Compound & Symmetry & Case & Method & Remark & Result & lab value \\
\hline
(10$\bar{1}$0)-oriented B4 MgO surface & - & 8.6 Å thick & DFT (PBE) & - & conduction band minimum below the vacuum level 2.65 eV & MgO (rocksalt, Fm-3m): electron affinity 0.85 eV (300 K) \\
(111)-oriented fluorite-type SrF$_{2}$ surface & - & 16.9 Å thick & HSE06@PBE & - & ionisation energy 9.49 eV & SrF2 (Fm-3m): ionisation energy 10.96 eV (printed as work function, Fermi energy plus half the gap) \\
GeSb$_{2}$Se$_{4}$ & R3m & neutral vacancy on the Se sublattice (site 1 of 4), 28 atoms/cell & rVV10 & - & mean radial shift ⟨Δr⟩ of the defect's first neighbours (negative if inward) 0.200 Å; displacement d$_{max}$ of the most displaced host atom 0.411 Å & - \\
(10$\bar{1}$0)-oriented 6H-ZnS surface & - & 7.8 Å thick & DFT (PBE) & - & conduction band minimum below the vacuum level 4.17 eV & ZnS (phase not stated): electron affinity 3.9 eV (300 K) \\
WHfO$_{4}$ & Cmmm & - & MACE-MPA-0 (machine-learned potential) & doubtful: it relaxed to a cell whose proportions differ from the given one's by over 8%; without LO-TO splitting & highest phonon wavenumber at q = 0 (without LO–TO splitting) 664 cm^-1 & - \\
MoCrRe$_{2}$O$_{12}$ & - & ultrathin sheet & DFT (PBE) & - & DOS within ~0.4 eV of E$_{F}$ 0.146 states/eV per atom; spin polarisation near the Fermi level 15.27 %; enthalpy of mixing from the two-dimensional end members ReMoO$_{6}$ and ReCrO$_{6}$ of the same structure type -17.47 meV atom⁻¹ & - \\
(010)-oriented AlIn$_{2}$AsSb$_{2}$ surface & Imm2 & 6.6 Å thick & DFT (r2SCAN) & - & average distance from each atom to its closest neighbor 2.671 Å; slab thickness d between the centres of the outermost atoms 4.844 Å; separation of the closest pair of atoms 2.604 Å & - \\
(11$\bar{2}$0)-oriented CuCo surface & R$\bar{3}$m & 3.7 Å thick & EAM (force field) & - & surface energy per unit area 2.03 J m⁻² & - \\
Al$_{4}$GaP$_{3}$As$_{2}$ & R3m & - & PET-OMAD-S (machine-learned potential) & - & formation energy per atom -0.48 eV atom⁻¹ & - \\
Sc$_{2}$SeTe$_{2}$ & R$\bar{3}$m & ultrathin sheet, 2L & optB88-vdW & - & conduction band minimum below the vacuum level 5.17 eV & - \\
ZrHfSe$_{4}$ & C2/m & ultrathin sheet, number of layers: 1 & PBE+D3(BJ) & - & conduction band minimum below the vacuum level 5.10 eV & - \\
(100)-oriented GaTlSe$_{2}$ surface & I4/mcm & 15.6 Å thick & DFT (r2SCAN) & - & computed band gap 0.84 eV & bulk GaTlSe2 (C2/c): band gap 1.93 eV \\
SnAl$_{2}$Cd$_{3}$O$_{8}$ & Cm & - & DFT (PBEsol) & - & lattice parameter a 18.06 Å; lattice parameter b 3.288 Å; lattice parameter c 5.819 Å & - \\
Cd$_{2}$P$_{3}$Cl & C2/c & - & DFT (PBEsol) & doubtful: differences from other cells or methods may come from unequal k-meshes, smearings or other settings & low-frequency dielectric constant 14.8 & - \\
Si3GeO8 & C2 & - & hybrid DFT (HSE06) & - & computed maximum gap around the Fermi energy 6.575 eV; computed HOMO-LUMO gap 6.575 eV & - \\
Na3ScCl6 & P21/c & Ti substituting for Sc, 1 in 4 & DFT (r2SCAN) & - & total spin moment per cell 1 Bohr magnetons; largest atomic spin magnetic moment 0.833 Bohr magnetons & - \\
MgZnO2 & Cm & Al substituting for Zn (site 2 of 3), 1 in 9 & DFT (PBEsol) & - & lattice parameter a 11.73 Å; lattice parameter b 3.266 Å; lattice parameter c 7.665 Å; average distance from the impurity site to the 4 nearest atoms 1.807 Å; relative variation of the volume per atom 0.116 % & - \\
rocksalt InP & - & - & PET-OMat-S (machine-learned potential) & - & formation energy per atom 0.02 eV atom⁻¹ & InP (F-43m): formation enthalpy -88.7 kJ/mol (298 K) \\
Sn$_{4}$ZrHf$_{3}$Se$_{16}$ & - & ultrathin sheet & PET-MAD-S 1.6 (machine-learned potential) & - & enthalpy of mixing from the two-dimensional end members HfSnSe$_{4}$ and ZrSnSe$_{4}$ of the same structure type -0.303 meV atom⁻¹ & - \\
Al$_{5}$P$_{2}$As$_{3}$ & I$\bar{4}$m2 & - & DFT (PBEsol) & - & lattice parameter a 3.958 Å; lattice parameter c 27.96 Å; crystal density 3.197 g cm⁻³; average distance from each atom to its closest neighbor 2.412 Å; separation of the closest pair of atoms 2.389 Å & - \\
(110)-oriented NbTaC$_{2}$ surface & P4/mmm & 8.9 Å thick & RPBE & doubtful: it includes the strain energy of another functional's geometry & surface energy per unit area 1.35 J m⁻² & - \\
Ag$_{2}$Mg & Cmcm & - & DFT (PBEsol) & - & computed band gap 0.00 eV & - \\
Sc2In2AlN5 & C2/m & neutral Al-on-In antisite, 30-atom cell & hybrid DFT (HSE06) & - & computed maximum gap around the Fermi energy 2.698 eV; computed HOMO-LUMO gap 2.698 eV & - \\
Cs2CdSe2O6 & R-3m & Zn substituting for Cd, 1 in 4 & PW91 & - & computed maximum gap around the Fermi energy 3.904 eV; computed HOMO-LUMO gap 3.904 eV & - \\
In4Se3S & P3m1 & neutral In interstitial, 32-atom cell & PBE+D4 & - & computed maximum gap around the Fermi energy 0.367 eV; computed HOMO-LUMO gap 0.000 eV & - \\
AlGaAs$_{2}$ & R3m & Sn replacing Ga (site 2 of 2), 25% Sn doping & DFT-LDA & doubtful & total spin moment per cell 0.224 Bohr magnetons; largest atomic spin magnetic moment 0.082 Bohr magnetons & - \\
AlB2-type MgB$_{2}$ & P6/mmm & neutral vacancy on the B sublattice, 24 atoms/cell & DFT-LDA & - & DOS within ~0.4 eV of E$_{F}$ 0.198 states/eV per atom & - \\
cubic perovskite ZrSrO$_{3}$ & - & - & DFT (PBE) & - & lattice parameter a 4.165 Å; crystal density 5.214 g cm⁻³; average distance from each atom to its closest neighbor 2.255 Å; mean separation ⟨d⟩ between zirconium and its 6 closest neighbors 2.082 Å & a = 4.154 Å (cubic perovskite), density 5.48 g/cm³ (cubic, theoretical density) \\
(001)-oriented rocksalt CsCl surface & Fm$\bar{3}$m & 10.3 Å thick & PBE+D3(BJ) & doubtful: it includes the strain energy of another functional's geometry & surface energy per unit area 0.18 J m⁻² & - \\
CdTeMoO$_{6}$ & P$\bar{4}$2$_{1}$m & ultrathin sheet, 2L & rev-vdW-DF2 & - & ionisation energy 8.21 eV & - \\
chalcopyrite CuBS$_{2}$ & - & I replacing S, 1-in-16 replacement & DFT (PBE) & - & computed maximum gap around the Fermi energy 1.064 eV; computed HOMO-LUMO gap 0.161 eV & CuBS2 (I-42d): optical gap 3.61 eV (at an unstated temperature, by diffuse reflectance, on a powder) \\
(100)-oriented NbSiAs surface & P4/nmm & 7.0 Å thick & DFT (PBE) & doubtful: it includes the strain energy of another functional's geometry & surface energy per unit area 1.90 J m⁻² & - \\